First-principles data

MgCoO2 in P3m1 by rigid-ion Morse (force field) (remark: not the ground state) → elastic constant C44 39.93 GPa, Poisson's ratio (Hill average) 0.377, longitudinal speed of sound in a polycrystal 6.329 km/s, transverse speed of sound in a polycrystal 2.812 km/s, elastic Debye temperature 412.3 K
Si3Ge2Sn in P3m1 by PET-MAD-S 1.6 (machine-learned potential) → elastic constant C44 34.67 GPa, Poisson's ratio (Hill average) 0.264, Vickers hardness (empirical estimate) 5.870 GPa, longitudinal speed of sound in a polycrystal 5.409 km/s, transverse speed of sound in a polycrystal 3.065 km/s, elastic Debye temperature 355.3 K
Rh in Fm-3m by PBEsol → elastic constant C44 211.7 GPa, Poisson's ratio (Hill average) 0.253, longitudinal speed of sound in a polycrystal 6.468 km/s, transverse speed of sound in a polycrystal 3.718 km/s, elastic Debye temperature 516.3 K [lab value: C44 184 GPa (single crystal), Poisson's ratio 0.27, longitudinal speed of sound 6 km/s (polycrystal), transverse speed of sound 3.64 km/s, Debye temperature 480 K (0 K)]
CdZn5STe5 in P3m1 by Stillinger-Weber (force field) → elastic constant C44 21.43 GPa, Poisson's ratio (Hill average) 0.327, longitudinal speed of sound in a polycrystal 3.957 km/s, transverse speed of sound in a polycrystal 2.007 km/s, elastic Debye temperature 221.7 K
InGaAl2O6 in R3 by MACE-MPA-0+D3(BJ) (machine-learned potential) → elastic constant C44 93.66 GPa, Poisson's ratio (Hill average) 0.290, longitudinal speed of sound in a polycrystal 7.786 km/s, transverse speed of sound in a polycrystal 4.233 km/s, elastic Debye temperature 655.5 K
CdHgZnSe3 in P3m1 by PET-OMat-S+D3(BJ) (machine-learned potential) → elastic constant C44 14.58 GPa, Poisson's ratio (Hill average) 0.354, longitudinal speed of sound in a polycrystal 3.408 km/s, transverse speed of sound in a polycrystal 1.619 km/s, elastic Debye temperature 181.0 K
FeNiSi4 in R-3m by MACE-MPA-0 (machine-learned potential) → elastic constant C44 33.55 GPa, Poisson's ratio (Hill average) 0.369, longitudinal speed of sound in a polycrystal 6.579 km/s, transverse speed of sound in a polycrystal 2.999 km/s, elastic Debye temperature 424.6 K
Al2PSb in P3m1 by PET-OMAD-S (machine-learned potential) → elastic constant C44 26.57 GPa, Poisson's ratio (Hill average) 0.292, Vickers hardness (empirical estimate) 4.573 GPa, longitudinal speed of sound in a polycrystal 5.418 km/s, transverse speed of sound in a polycrystal 2.938 km/s, elastic Debye temperature 336.2 K
YInAlN3 in P3m1 by PET-MAD-S 1.6+D3(BJ) (machine-learned potential) → elastic constant C44 107.6 GPa
MoAg in P-6m2 by MACE-MPA-0 (machine-learned potential) → elastic constant C44 37.41 GPa, Poisson's ratio (Hill average) 0.422
YAl4N5 in R-3m by SevenNet-0 (machine-learned potential) → elastic constant C44 116.9 GPa, Poisson's ratio (Hill average) 0.340, longitudinal speed of sound in a polycrystal 8.575 km/s, transverse speed of sound in a polycrystal 4.218 km/s, elastic Debye temperature 660.0 K
LaSnPt2 in P4/mmm by PET-MAD-S 1.6 (machine-learned potential) → elastic constant C44 5.32 GPa, Poisson's ratio (Hill average) 0.442, longitudinal speed of sound in a polycrystal 3.074 km/s, transverse speed of sound in a polycrystal 0.992 km/s, elastic Debye temperature 121.0 K
2H-indium arsenide by PET-OMat-S (machine-learned potential) → elastic constant C44 21.41 GPa
Ti12Zn2TlSn in P-6m2 by MACE-MPA-0 (machine-learned potential) → elastic constant C44 42.45 GPa
Co3TeO6 in R3 by PET-OMat-S (machine-learned potential) (remark: not the ground state) → elastic constant C44 47.25 GPa
BaCaMn2O6 in P4/mmm by PET-OMat-S (machine-learned potential) (remark: not the ground state) → elastic constant C44 83.19 GPa, Poisson's ratio (Hill average) 0.261, longitudinal speed of sound in a polycrystal 6.263 km/s, transverse speed of sound in a polycrystal 3.561 km/s, elastic Debye temperature 515.9 K
V3FeSi4 in R3 by MACE-MPA-0 (machine-learned potential) → elastic constant C44 53.89 GPa, Poisson's ratio (Hill average) 0.348, longitudinal speed of sound in a polycrystal 6.575 km/s, transverse speed of sound in a polycrystal 3.171 km/s, elastic Debye temperature 455.9 K
K3Na2Br5 in I4/mmm by PET-MAD-S 1.6 (machine-learned potential) → elastic constant C44 7.21 GPa
GaAl2As3 in P3m1, on the lattice of GaAl2P3 by PET-MAD-S 1.6 (machine-learned potential) → elastic constant C44 35.44 GPa
Sc2MnFeSi2 in P-4m2 by SevenNet-l3i5 (machine-learned potential) → elastic constant C44 28.49 GPa
InAlBi2 in P3m1 by PET-OMAD-S (machine-learned potential) → elastic constant C44 13.90 GPa, Poisson's ratio (Hill average) 0.316, longitudinal speed of sound in a polycrystal 2.963 km/s, transverse speed of sound in a polycrystal 1.536 km/s, elastic Debye temperature 156.6 K
CsCl-type LiPb by r²SCAN → elastic constant C44 16.56 GPa, Poisson's ratio (Hill average) 0.329, longitudinal speed of sound in a polycrystal 2.591 km/s, transverse speed of sound in a polycrystal 1.308 km/s, elastic Debye temperature 155.2 K
SnSiC2 in P63mc by PET-OMAD-S+D3(BJ) (machine-learned potential) → elastic constant C44 80.75 GPa
MoCoNi in I4mm by MACE-MPA-0 (machine-learned potential) → elastic constant C44 126.2 GPa, Poisson's ratio (Hill average) 0.335, longitudinal speed of sound in a polycrystal 5.392 km/s, transverse speed of sound in a polycrystal 2.685 km/s, elastic Debye temperature 386.4 K
TiRu2Al in Fm-3m, on the lattice of TiNi2Al by PBEsol → elastic constant C44 138.2 GPa, Poisson's ratio (Hill average) 0.327, longitudinal speed of sound in a polycrystal 7.502 km/s, transverse speed of sound in a polycrystal 3.801 km/s, elastic Debye temperature 548.4 K
Bi2ScFeO6 in R3 by PET-OMat-S (machine-learned potential) → elastic constant C44 44.44 GPa, Poisson's ratio (Hill average) 0.298, longitudinal speed of sound in a polycrystal 4.702 km/s, transverse speed of sound in a polycrystal 2.522 km/s, elastic Debye temperature 352.4 K
MgCuTe2 in P3m1 by PET-OMat-S (machine-learned potential) → elastic constant C44 4.40 GPa
Pb3Sc2O5F2 in I4/mmm by SevenNet-l3i5 (machine-learned potential) → elastic constant C44 12.92 GPa
CuScGaC2 in P-4m2 by SevenNet-0 (machine-learned potential) → elastic constant C44 36.41 GPa, Poisson's ratio (Hill average) 0.378
Pb3ZnSSe3 in R3m by rev-vdW-DF2 → elastic constant C44 -3.96 GPa
Pb2SiGe3 in P3m1 by PET-MAD-S 1.6 (machine-learned potential) → elastic constant C44 22.43 GPa
Co3IrSi4 in R3 by SevenNet-l3i5 (machine-learned potential) → elastic constant C44 62.58 GPa